DFT results

K3P (Fm-3m) by r2SCAN+rVV10 => mass per unit volume 2.05 g/cm3, signed distance to the hull of all other phases (positive above) 25 meV/atom, atomization energy per atom 1.91 eV atom⁻¹
In2TiCl6 (Fm-3m) by HSE06 hybrid DFT => computed E_g^dir 2.41 eV
W2FeB2 (P4/mbm) by PBEsol with spin-orbit coupling in second variation => orbital moment m_L of the most magnetic atom calculated with PBEsol 0.124 Bohr magnetons
Rb2Ba2Ir2O9 (P-3m1) by r2SCAN meta-GGA => magnetization M 0.00 μB per atom
Co2(TeO3)Cl2 (P21/m) by r2SCAN+U+rVV10 => maximum local magnetic moment 2.57 Bohr magnetons, net magnetization 0.00 T, magnetic energy difference ΔE = E_other − E_FM (lowest-energy other order) -14 meV per magnetic atom
ScRh2Sn2 (P-3m1) by r2SCAN meta-GGA => formation energy -0.75 eV atom⁻¹
K4Zr3Sn2S10 (P-1) by r2SCAN+rVV10 => mass per unit volume 3.39 g/cm3, atomization energy per atom 4.63 eV atom⁻¹
BaFe4Ge4 (P4/mmm) by r2SCAN meta-GGA => formation energy 0.07 eV atom⁻¹
Bi2WO6 (Aea2) by r2SCAN meta-GGA => computed E_gap 2.52 eV
RbLu2F7 (P4/mbm) by DFT (PBE) => volume per atom 16.1 Å^3/atom
MnHPO4·H2O (Ama2) by DFT (PBEsol) => formation energy -1.58 eV atom⁻¹
PdZr2O5 (Cmmm) by HSE06 hybrid DFT => computed E_g^dir 2.35 eV
Ag2Mn3F12 (P-4m2) by DFT (PBE) => volume per atom 14.6 Å^3/atom
TlNO3 (R3m) by HSE06 hybrid DFT => volume per atom 18.7 Å^3/atom [measured: TlNO3 (Pnma): volume = 15.61 Å³/atom (300 K, diffraction)]
groutite (MnO(OH)) by r2SCAN+U => volume per atom 8.8 Å^3/atom [measured: volume = 8.72 Å³/atom (diffraction)]
KVWCl6 (P-6) by r2SCAN+U+rVV10 => maximum local magnetic moment 2.42 Bohr magnetons, net magnetization 0.00 T, magnetic energy difference ΔE = E_other − E_FM (lowest-energy other order) -167 meV per magnetic atom